DFT results

Q: What does PET-OMAD-S+D3(BJ) (machine-learned potential) give for ferroelectric orthorhombic HfO₂ (at 2.5 GPa)?
A: The average κ_L at room temperature is 12.89 W/m-K and the mean κ_lat of the monoisotopic crystal at room temperature is 12.94 W/m-K.
When HfO2 (phase not stated) at ambient pressure is measured, the thermal conductivity is 1.7 W/(m K) (298 K, typical insulator ceramic, specific gravity 9.0).

Task: estimate the PET-OMat-S (machine-learned potential) result for Si₇C (space group #121) (at 2.5 GPa).
Answer: average κ_L at room temperature 85.16 W/m-K, κ_L perpendicular to c at room temperature 90.45 W/m-K, κ_L,c(300 K) 74.58 W/m-K and mean κ_lat of the monoisotopic crystal at room temperature 89.30 W/m-K

Task: estimate the r²SCAN result for wurtzite CdSe (space group P63mc) (+3.38% shear strain between [1-100] and [0001]) (remark: doubtful).
Answer: average κ_L at room temperature 7.279 W/m-K and mean κ_lat of the monoisotopic crystal at room temperature 7.444 W/m-K
In experiments on unstrained CdSe (wurtzite, P63mc), the thermal conductivity is 6.2 W/(m K) (single crystal).

Q: What does GGA-PBEsol give for BaTe (space group #221) (at 6 GPa) (remark: doubtful: two programs disagree under PBEsol)?
A: The average κ_L at room temperature is 5.189 W/m-K and the mean κ_lat of the monoisotopic crystal at room temperature is 5.262 W/m-K.

Task: estimate the PET-OMAD-S (machine-learned potential) result for AgAlSe₂ (space group #115) (-0.75% biaxial strain parallel to (001)).
Answer: average κ_L at room temperature 1.633 W/m-K, κ_L perpendicular to c at room temperature 1.900 W/m-K, κ_L,c(300 K) 1.099 W/m-K and mean κ_lat of the monoisotopic crystal at room temperature 1.641 W/m-K

Q: What does r²SCAN give for zinc-blende GaAs (space group F-43m)?
A: The average κ_L at room temperature is 43.75 W/m-K and the mean κ_lat of the monoisotopic crystal at room temperature is 44.90 W/m-K.
Experimentally, GaAs (F-43m) has a thermal conductivity of 44 W/(m K) (zincblende, 298 K).

Q: What does PET-OMAD-S (machine-learned potential) give for bromellite (BeO) (+5.4% [112̄0]/[0001] shear strain)?
A: The average κ_L at room temperature is 305.5 W/m-K, the κ_L perpendicular to c at room temperature is 309.3 W/m-K, the κ_L,c(300 K) is 297.9 W/m-K and the mean κ_lat of the monoisotopic crystal at room temperature is 311.2 W/m-K.
When unstrained BeO (P63mc) is measured, the thermal conductivity is 250 W/(m K) (substrate) and the thermal conductivity is 272 W/(m K) (ceramic, 300 K, 2% porosity). When unstrained BeO (bromellite, P63mc) is measured, the thermal conductivity is 370 W/(m K) (in the basal plane).

Q: What does PET-OMat-S (machine-learned potential) give for kesterite Cu₂ZnSnS₄ (-2.4% biaxial strain parallel to (001))?
A: The average κ_L at room temperature is 9.076 W/m-K, the κ_L perpendicular to c at room temperature is 8.844 W/m-K, the κ_L,c(300 K) is 9.541 W/m-K and the mean κ_lat of the monoisotopic crystal at room temperature is 9.197 W/m-K.
In experiments on unstrained Cu2ZnSnS4 (I-4), the thermal conductivity is 4.72 W/(m K) (300 K) and the thermal conductivity is 5.1 W/(m K) (single crystal, 295 K, 3-omega method).

Q: What does PET-OMat-S (machine-learned potential) give for chalcopyrite CdSiP₂?
A: The average κ_L at room temperature is 11.89 W/m-K, the κ_L perpendicular to c at room temperature is 12.16 W/m-K, the κ_L,c(300 K) is 11.37 W/m-K and the mean κ_lat of the monoisotopic crystal at room temperature is 12.24 W/m-K.
In the lab, it shows a thermal conductivity of 13.6 W/(m K) (295 K) and a thermal conductivity of 13.6 W/(m K) (chalcopyrite, single crystal).

Task: estimate the PET-OMat-S (machine-learned potential) result for ordered Mg₀.₇₅Zn₀.₂₅O (space group #123).
Answer: average κ_L at room temperature 14.59 W/m-K, κ_L perpendicular to c at room temperature 15.07 W/m-K, κ_L,c(300 K) 13.64 W/m-K and mean κ_lat of the monoisotopic crystal at room temperature 15.03 W/m-K

Task: estimate the PET-MAD-S 1.6 (machine-learned potential) result for fluorite CdF₂ (space group #225) (under uniaxial strain of -0.75% in the [111] direction).
Answer: average κ_L at room temperature 4.678 W/m-K, κ_L perpendicular to c at room temperature 4.515 W/m-K, κ_L,c(300 K) 5.005 W/m-K and mean κ_lat of the monoisotopic crystal at room temperature 4.694 W/m-K
Measurements on unstrained CdF2 (Fm-3m) find a thermal conductivity of 4.3 W/(m K) (300 K).

Q: What does PET-MAD-S 1.6 (machine-learned potential) give for ordered ZnGa₀.₅Al₁.₅O₄ (space group #166) (-1.2% biaxial strain parallel to (0001))?
A: The average κ_L at room temperature is 25.90 W/m-K, the κ_L perpendicular to c at room temperature is 24.20 W/m-K, the κ_L,c(300 K) is 29.30 W/m-K and the mean κ_lat of the monoisotopic crystal at room temperature is 26.76 W/m-K.